First-principles data

Q: What does vdW-DF2 give for uranium diarsenide (space group P4/nmm, tetragonal)?
A: The spin moment of U is 2.02 μB.
As measured, it has an ordered moment of 1.61 μB (for U).

Q: What does rev-vdW-DF2 give for uranium trialuminide (space group Pm-3m, cubic)?
A: The spin moment of U is 2.04 μB.

Q: What does DFT (PBE) give for USi2 (space group I41/amd)?
A: The spin moment of U is 1.66 μB.